Computed values

crystal & symmetry & system & method & remark & computed band gap [eV] & measured \\
\hline
K3BaSe2Cl & P4/mmm & - & B3LYP & - & 2.1 & - \\
tin silicide SnSi5 & P3m1, #156 & +3.6% [0001]/[11-20] shear strain & HSE06 & - & 0.4 & - \\
ZrS3 & P21/m & - & GFN1-xTB (tight binding) & doubtful: it relaxed to a cell whose proportions differ from the given one's by over 8% & 1.0 & optical gap = 2.17 eV (monoclinic, single crystal, optical transmission) \\
WMoSe3Te & P3m1 & -4.5% uniaxial strain along [1-100] & HSE06@PBE & - & 1.0 & - \\
tetragonal perovskite barium metatitanate & - & - & GW (G0W0 from PBE) & - & 3.3 & band gap = 3.1 eV (undoped, approximate) \\
As1 S3 Sc3 & R3m, #160 & cell parameters taken from Tl3AsS3 & r2SCAN & - & 0.6 & - \\
tetragonal strontium magnesium tungstate & - & -3.6% equibiaxial strain in (001), other strain components zero & PBE0@PBE & - & 5.6 & unstrained Sr2MgWO6 (I4/m): optical gap = 3.6 eV (at room temperature, from the onset of optical absorption) \\
ordered SnZr0.5Ti0.5O3 & Pmm2, #25 & +1.5% uniaxial deformation along [010] & rev-vdW-DF2 & - & 1.5 & - \\